Computed values

## CdMnSeTe in Cm
PBE results
calculated band gap: 0.50 eV

## ZrHfO4 in P4/mmm
GW (G₀W₀@LDA) results
calculated band gap: 5.05 eV

## Cs2CuInI6 in Fm-3m
HSE06+D4 results
calculated band gap: 0.00 eV

## cubic boron nitride
GW (G₀W₀@PBE) results
calculated band gap: 6.12 eV
observed: band gap = 6.27 eV (β, indirect)

## O10SbTa3 in P4mm
HSE06 results
calculated band gap: 3.11 eV

## CaCd4Sb4Sr in P-3m1
PBE results
remark: doubtful: the gap is so narrow that the bands may be crossed or inverted
calculated band gap: 0.11 eV

## ordered Mg0.4Zn0.6O in Immm, P = 4 GPa
PBE results
calculated band gap: 0.44 eV
observed: Mg0.4Zn0.6O (alloy, wurtzite, P63mc): optical gap = 4.35 eV (film, 298 K, approximate, excitonic absorption edge, barrier layers, optical transmittance)

## HfSn in Pm-3m
PBEsol results
calculated band gap: 0.00 eV

## K2PtCl6-type rubidium hafnium chloride
HSEsol results
calculated band gap: 5.41 eV

## K3HI2 in P4/mmm, on the lattice of Rb3HI2
HSE06@PBE results
calculated band gap: 4.16 eV

## GaInO3 in P6_3/mmc
PBE results
calculated band gap: 1.30 eV
observed: GaInO3 (β-Ga2O3 type, C2/m): band gap = 3.3 eV (approximate)

## AlCo2CuO4 in C2/m
r2SCAN results
calculated band gap: 0.00 eV

## WMo in Cmme
vdW-DF-cx results
calculated band gap: 0.00 eV

## MgGeO3 (magnesium metagermanate) in R32, (11-20) in-plane biaxial strain of +1.6%
HSE06@PBE results
calculated band gap: 4.64 eV
observed: unstrained MgGeO3 (Pbca): optical gap = 5.68 eV (polycrystal, 295 K, diffuse reflectance)

## ClCsF2Tl in Imm2
r2SCAN+D3(BJ) results
calculated band gap: 2.70 eV

## Co8Ta3Ti in P3m1
MS2 results
calculated band gap: 0.00 eV

## SrIBr (strontium bromide iodide) in P4/nmm
PBE+D3 results
calculated band gap: 2.98 eV
observed: SrIBr (Pnma): optical gap = 5.7 eV (78 K)

## C4NbTa2Ti in Cmmm, (001) in-plane biaxial strain of -0.8%
r2SCAN results
calculated band gap: 0.00 eV

## ZrGeSi2O8 in Cmm2
HSE06@PBE results
calculated band gap: 4.43 eV

## Cd6Se5Te in Cm
PBE0@PBE results
calculated band gap: 1.79 eV

## Fe3Ni4Pt in P4/mmm, +1% uniaxial deformation along [001]
WC results
calculated band gap: 0.00 eV

## GeTi in F-43m
HSE06 results
calculated band gap: 0.71 eV

## Co2Hf in Fd-3m, P = 9 GPa
LDA results
calculated band gap: 0.00 eV

## MnO3Zn in R32, (0001) in-plane biaxial strain of +1.5%
PBEsol results
calculated band gap: 1.22 eV